{"formula": "rock-salt NbC", "sg": "Fm-3m", "case": "(001) surface, 6.7 Å film", "xc": "SevenNet-l3i5 (machine-learned potential)", "surface energy [J/m2]": 1.75, "lab value": "NbC (Fm-3m): mean surface energy 2.35 J/m²"}
{"formula": "CuAlTe₂ (110)", "sg": "I4̄2d, tetragonal", "case": "film 10.8 angstroms in thickness", "xc": "RPBE", "computed smallest direct gap [eV]": 1.317, "lab value": "bulk CuAlTe2 (I-42d): band gap 2.06 eV"}
{"formula": "GaAl₂Sb₃ (100)", "sg": "Imm2, orthorhombic", "case": "film 6.5 angstroms in thickness", "xc": "GGA-PBEsol", "work function [eV]": 4.90}
{"formula": "Cr2MoWN4", "sg": "Fmm2", "xc": "GGA-PBE", "remark": "doubtful", "density [g/cm³]": 9.870, "mean distance to the nearest neighbour [Å]": 2.089, "lattice constant a [Å]": 5.494, "lattice constant b [Å]": 5.595, "lattice constant c [Å]": 9.629, "mean distance from W to its 6 nearest neighbours [Å]": 2.132}